Calculated properties

Q: What does r²SCAN give for Y$_6$SbO$_{12}$ (R$\bar{3}$, rhombohedral)?
A: The density of states within about 0.4 eV of the Fermi energy is 0.556 states/eV per atom.

Task: estimate the N12 result for Ti$_3$MoGe$_2$ (P2/m, monoclinic).
Answer: density of states within about 0.4 eV of the Fermi energy 0.709 states/eV per atom

Q: What does WC give for Ge$_5$Si$_3$C$_6$ (Cm, monoclinic)?
A: The density of states within about 0.4 eV of the Fermi energy is 0.100 states/eV per atom.

Task: estimate the revTPSS result for Y$_4$SiGe$_3$ (Cm, monoclinic).
Answer: density of states within about 0.4 eV of the Fermi energy 0.510 states/eV per atom

Task: estimate the GGA-PBEsol result for B2 ScAg (Pm-3m).
Answer: density of states within about 0.4 eV of the Fermi energy 1.036 states/eV per atom

Q: What does GGA-PBEsol give for VMo (P4/nmm, tetragonal) (superlattice with a 4 + 4 repeat)?
A: The density of states within about 0.4 eV of the Fermi energy is 0.913 states/eV per atom.

In experiments on unstrained Mn3N2 (I4/mmm), the ordered moment is 3.4 μB (for Mn, 11 K, neutron powder diffraction).
Task: estimate the DFT-LDA result for η-manganese(II) nitride (-2.4% [001] uniaxial strain).
Answer: density of states within about 0.4 eV of the Fermi energy 0.465 states/eV per atom and highest spin magnetic moment among all atomic sites 3.477 Bohr magnetons

Q: What does SCAN+rVV10 give for BaAlSb$_2$O$_8$ (P$\bar{3}$m1, trigonal)?
A: The density of states within about 0.4 eV of the Fermi energy is 0.769 states/eV per atom.

Task: estimate the HSE result for TaIrPtAl (R3m, rhombohedral) (remark: doubtful: it relaxed to a cell whose proportions differ from the given one's by over 8%).
Answer: density of states within about 0.4 eV of the Fermi energy 0.399 states/eV per atom

Q: What does r2SCAN+SOC give for Mg$_3$Y$_6$Al$_2$In (Immm, orthorhombic) (shear strain of +1.5% between the [010] and [001] directions)?
A: The density of states within about 0.4 eV of the Fermi energy is 0.575 states/eV per atom.

Task: estimate the rev-vdW-DF2 result for Ba$_3$Ti$_2$S$_6$ (I4/mmm, tetragonal) ((001) biaxial strain, ε = +1%).
Answer: density of states within about 0.4 eV of the Fermi energy 0.643 states/eV per atom, spin polarization P close to the Fermi level 14.31 % and highest spin magnetic moment among all atomic sites 0.178 Bohr magnetons

Q: What does PBEsol+SOC give for HfTi$_3$Zn$_4$ (I4/mmm, tetragonal)?
A: The density of states within about 0.4 eV of the Fermi energy is 0.944 states/eV per atom.